{"formula": "CePt", "sg": "Cmcm", "case": "+1.2% [100] uniaxial strain", "xc": "DFT-PBEsol", "lattice parameter a [Å]": 3.834, "lattice constant b [Å]": 10.90, "unit-cell edge length c [Å]": 4.308, "density ρ [g/cm³]": 12.36, "average nearest-neighbor distance ⟨dNN⟩ [Å]": 2.921, "smallest first-neighbour distance of platinum [Å]": 2.921, "observed": "CePt (Cmcm): a = 3.884, b = 10.845, c = 4.516 Å (diffraction, on the paper's own axes)"}
{"formula": "Na4Si3Ge", "sg": "Pmm2", "case": "+0.5% biaxial strain in the (010) plane", "xc": "WC", "electronic DOS in a window of about ±0.2 eV centered on the Fermi energy [states/eV per atom]": 0.265}
{"formula": "Mn6GaGe", "sg": "P4/mmm", "case": "(100) biaxial strain, ε = -2%", "xc": "DFT-HSE06", "electronic DOS in a window of about ±0.2 eV centered on the Fermi energy [states/eV per atom]": 0.339, "spin polarization near the Fermi level [%]": 18.71, "maximum spin magnetic moment on a single atom [μB]": 4.483}
{"formula": "K2PdH3Cl", "sg": "Amm2", "xc": "DFT-HSE06", "atomic volume [Å3/atom]": 20}
{"formula": "Ag3P11", "sg": "Cm", "case": "(100) biaxial strain, ε = +2%", "xc": "DFT-r2SCAN", "atomic volume [Å3/atom]": 21, "observed": "unstrained Ag3P11 (Cm): volume 20.31 Å³/atom (diffraction)"}
{"formula": "Cu7Ag", "sg": "P-6m2", "case": "(10-10) biaxial strain, ε = +0.75%", "xc": "EAM (force field)", "atomic volume [Å3/atom]": 13}
{"formula": "Pb4Hf3O10", "sg": "I4/mmm", "xc": "DFT-PBEsol", "minimum optical phonon frequency ω_min at the Γ point (imaginary modes negative) [cm-1]": -102.8}
{"formula": "Ni4Cu5Sn3", "sg": "P3m1", "xc": "r²SCAN+rVV10", "atomic volume [Å3/atom]": 13}
{"formula": "Pt8Ag", "sg": "I4/mmm", "xc": "SevenNet-0 (machine-learned potential)", "remark": "without LO-TO splitting", "top zone-centre optical mode [cm-1]": 149}
{"formula": "Pb5STe4", "sg": "R-3m", "xc": "DFT-r2SCAN", "lattice parameter a [Å]": 4.542, "unit-cell edge length c [Å]": 55.55, "density ρ [g/cm³]": 7.924, "average nearest-neighbor distance ⟨dNN⟩ [Å]": 3.190, "smallest first-neighbour distance of sulfur [Å]": 3.050, "maximum distance from S to its first-shell neighbors [Å]": 3.050}
{"formula": "Ba2CuO2Cl2", "sg": "I4/mmm", "xc": "DFT-PBEsol", "ΔEf [eV atom⁻¹]": -2.2}
{"formula": "Al2PAs", "sg": "R3m", "case": "(10-10) biaxial strain, ε = -2.4%", "xc": "DFT-HSE06", "calculated energy band gap [eV]": 1.8}